Within GFN1-xTB (tight binding), Al$_3$P$_2$As (P3m1, no. 156) (-2.4% biaxial (0001) strain at constant perpendicular cell length) is found to have an E$_{strained}$ − E$_{unstrained}$ of 14.11 meV per atom and an average in-plane normal stress (+ tensile, − compressive) of -4.656 GPa.

Within PBEsol0, PbZnSSe (R3m, no. 160) is found to have a theoretical electronic band gap of 2.3 eV.

Within PET-OMAD-S (machine-learned potential), MgZn$_2$O$_3$ (Imm2, no. 44) (biaxial ε$_∥$ = -1.6%, (001) plane) is found to have a cell volume per atom of 12 Å^3/atom.

Sr$_3$RuMnO$_7$ (I4mm, no. 107) was studied in r2SCAN, where its maximum local spin moment equals 3.190 μB.

Within PBEsol, Sr$_2$CaTi$_3$O$_9$ (P4/mmm, no. 123) (remark: doubtful) is found to have a harmonic mean of the directional hole effective masses of 1.127 m0.

Within PBE, Ga$_3$AlO$_6$ (Cm, no. 8) (remark: doubtful: it includes the strain energy of another functional's geometry) is found to have a formation energy of -2.0 eV per atom.

Within PET-OMat-S (machine-learned potential), hexagonal Ni$_2$In (under 1.5 GPa) is found to have a cell volume per atom of 14 Å^3/atom. As measured, Ni2In (P63/mmc) at ambient pressure has a volume of 12.97 Å³/atom (diffraction).

Li2Au3Cl6 (C2/m) was studied in PBE (remark: doubtful), where its c equals 10.05 Å, its mean NN distance equals 2.386 Å, its min. Au–1NN distance equals 2.355 Å and its distance from Au to its farthest first-shell neighbor equals 2.480 Å.

Within r2SCAN, Cs2AuSbCl6 (P4/mmm) is found to have a cell volume per atom of 31 Å^3/atom.

Within rSCAN, ScRe$_2$SiC (Cmcm, no. 63) is found to have a cell volume per atom of 15 Å^3/atom.

Within PBEsol, In$_2$NP (P$\bar{6}$m2, no. 187) is found to have an average band velocity magnitude at E$_F$ of 2.294 10⁵ m/s.

Within PBE, Ba$_2$Co$_2$In (C2, no. 5) is found to have an a of 10.39 Å, a b-axis lattice constant of 6.445 Å, a c of 8.179 Å and a β (conventional cell) of 102.3 degrees.

Within optB88-vdW, VTaC$_2$ (P4/mmm, no. 123) is found to have an elastic stiffness coefficient c$_{13}$ of 116.8 GPa, an elastic stiffness coefficient c$_{33}$ of 689.9 GPa and an elastic stiffness coefficient c$_{44}$ of 180.2 GPa.

Within PBEsol, PtAgCu$_2$ (C2/m, no. 12) is found to have a cell volume per atom of 14 Å^3/atom.

Pt$_3$Pd (Cmmm, no. 65) (uniaxial [100] strain of -0.5%) was studied in PBEsol, where its cell volume per atom equals 15 Å^3/atom.

Within WC, GaAl$_2$B$_2$As$_5$ (Imm2, no. 44) is found to have a theoretical electronic band gap of 0.3 eV.

L10 FePd (P4/mmm) (at 1.5 GPa) was studied in MEAM (force field), where its enthalpy difference with respect to the CsCl-type structure equals -240.6 meV per atom.

Within PBEsol, La$_2$IrAuSi$_2$ (Imm2, no. 44) (uniaxial [100] strain of +1.5%) is found to have a density of states N(E) averaged over approximately E$_F$ ± 0.2 eV of 0.654 states/eV per atom, an E$_{strained}$ − E$_{unstrained}$ of 1.443 meV per atom and a uniaxial stress (tension positive) of 1.524 GPa.

Within LAK, Ag$_5$NiSn$_2$ (Pmm2, no. 25) (uniaxial [001] strain of +2.4%) is found to have a density of states N(E) averaged over approximately E$_F$ ± 0.2 eV of 0.376 states/eV per atom and a uniaxial stress (tension positive) of 1.333 GPa.

MoWTe4 (P-6m2) was studied in rSCAN (remark: doubtful: it includes the strain energy of another functional's geometry), where its formation energy equals -0.2 eV per atom.

Within PBE, KNi2In9 (P6/mmm) is found to have an a of 8.874 Å and a c of 4.376 Å. In the lab, it shows a = 8.791, c = 4.238 Å (293 K, diffraction).

LiLaRu$_2$O$_6$ (P4/mmm, no. 123) was studied in SevenNet-l3i5 (machine-learned potential), where its lowest zone-center optical phonon frequency (negative if imaginary) equals -261.8 1/cm.

Within PBE, hcp Ir (P6$_3$/mmc, no. 194) (biaxial ε$_∥$ = -1%, (0001) plane) is found to have an out-of-plane strain normal to (0001) of 0.906 %.

Within r2SCAN, SnGeO$_4$ (I4$_1$md, no. 109) (+3% biaxial (001) strain at constant perpendicular cell length) is found to have an average electron effective mass of 0.20 m0.